{"compound": "B20 MnSi", "method": "PBE", "V/N [Å³/atom]": 12, "observed": "volume 11.82 Å³/atom (diffraction)"}